Computed values

HSE06 predicts that radium thorium molybdenum oxide (Ra<sub>2</sub>ThMoO<sub>6</sub>) (space group No. 225) has a magnetic moment of 0.00 μB/atom.
r2SCAN+rVV10 predicts that aluminum zirconium nitride (AlZr<sub>3</sub>N<sub>5</sub>) (space group No. 14) has a magnetic moment of 0.00 μB/atom.
r²SCAN predicts that Mn22GaB6 (space group Fm-3m) (remark: the magnetic order is undecided) has a magnetic moment of 0.12 μB/atom.
r²SCAN predicts that Mg2MnH7 (space group #102) has a magnetic moment of 0.00 μB/atom.
HSE06+D3 gives ClN<sub>2</sub>SSe<sub>2</sub> (space group No. 61) a magnetic moment of 0.00 μB/atom.
r²SCAN gives Al<sub>3</sub>O<sub>6</sub>Sb (space group No. 36) a magnetic moment of 0.00 μB/atom.
r2SCAN+rVV10 predicts that copper carbide (CuC<sub>5</sub>) (space group No. 164) has a magnetic moment of 0.00 μB/atom.
r2SCAN+rVV10 predicts that Bi<sub>2</sub>CaO<sub>6</sub>Si (space group No. 14) has a magnetic moment of 0.00 μB/atom.
r²SCAN predicts that Ta4CuC (space group P2/m) has a magnetic moment of 0.00 μB/atom.
r2SCAN+rVV10 gives vanadium antimonide (V<sub>3</sub>Sb<sub>4</sub>) (space group No. 69) a magnetic moment of 0.00 μB/atom.
r2SCAN+rVV10 gives potassium indium telluride (KInTe<sub>2</sub>) (space group No. 140) a magnetic moment of 0.00 μB/atom.
r2SCAN+U+rVV10 predicts that FeBr2 (space group Pnnm) has a magnetic moment of 0.00 μB/atom. Experiment gives FeBr2 (P-3m1) a saturation moment per atom of 1.416 μB (in a saturating field, 4.2 K, magnetization above the metamagnetic transition at 3.15 T).